Task: estimate the B3LYP result for BiTeI (P3m1) (on the r2SCAN+rVV10 structure) (remark: it relaxed far from the starting structure).
Answer: calculated band gap 2.06 eV
As measured, it has an optical gap of 0.45 eV (295 K, indirect edge, includes participating phonon energy, absorption edge).

Q: What does r2SCAN meta-GGA give for smithsonite (zinc carbonate)?
A: The calculated band gap is 4.41 eV.

Q: What does vdW-DF2 give for Ga4SnSe7 (Pc)?
A: The calculated band gap is 1.13 eV.
As measured, it has a band gap of 2.55 eV.

Task: estimate the LAK result for demicheleite-(Cl) (bismuth sulfide chloride) (after r2SCAN+rVV10 structural relaxation).
Answer: calculated band gap 2.43 eV
In the lab, it shows a band gap of 1.89 eV (SbSI type).